First-principles data

* cubic perovskite barium titanate, optimized from Pm-3m input geometry: MACE-MPA-0+D3(BJ) (machine-learned potential) mean atomic volume 12.9 Å^3/atom; vs measured: volume = 12.86 Å³/atom (diffraction)
* trigonal SSeZr [P3m1]: GFN1-xTB (tight binding) (remark: doubtful: it relaxed to a cell whose proportions differ from the given one's by over 8%) mean atomic volume 22.4 Å^3/atom
* Bi2SeTe2, sheet, +2% uniaxial strain in its plane, at right angles to a shortest lattice vector: CHGNet 0.3.0+D3(BJ) (machine-learned potential) strain energy per atom 0.247 meV per atom, uniaxial stress as force per unit width (positive for tension) 0.136 N/m
* trigonal AlAs₄In₂Sb [P3m1], with the lattice vectors of In₂GaAlAs₄: PBEsol nearest-neighbor distance averaged over all atoms 2.509 Å, Sb-site bond length averaged over the 4 nearest neighbours 2.674 Å
* tetragonal SrRuO₃ (SRO) [I4/mcm], under uniaxial strain of +1.2% in the [110] direction: LDA magnetization M 0.12 μB/atom; vs measured: unstrained SrRuO3 (perovskite): saturation moment per atom = 0.32 μB (approximate, ground state)
* AsClTa, sheet, uniaxially strained by +3.2% along a shortest lattice vector: PBE (remark: doubtful: the cells may differ in a second way, such as a distortion that only some of them made, so their differences needn't come from the stated change; without LO-TO splitting) maximum zone-center phonon frequency (no LO-TO splitting) 303 cm⁻¹
* cubic Br₆Cs₂InSc [Fm-3m]: PBE calculated band-gap energy 2.22 eV
* La7Ni3 [P63mc]: optB88-vdW near-Fermi-level density of states (DOS, window half-width ≈ 0.4 eV) 1.085 states/eV per atom
* Bi₂Sb₄Se₃Te₆, sheet, ε_biax = +1% in plane: PBEsol electron affinity χ 4.71 eV
* rhombohedral AgNbO₃ (silver niobate) [R-3]: PBE calculated lowest direct band-gap energy E_dir 2.348 eV; vs measured: AgNbO3 (Pbcm): band gap = 2.8 eV (polycrystal, UV-vis absorption)
* trigonal Pt₃SSe₅ [P3m1], with the lattice vectors of Sn₃SSe₅: PW91 calculated lowest direct band-gap energy E_dir 0.661 eV
* rhombohedral AlO₄ScZn [R3m], -3% equibiaxial strain in (0001), other strain components zero: rigid-ion Morse (force field) min. optical phonon freq. at Γ (imag. as negative) 123.4 cm⁻¹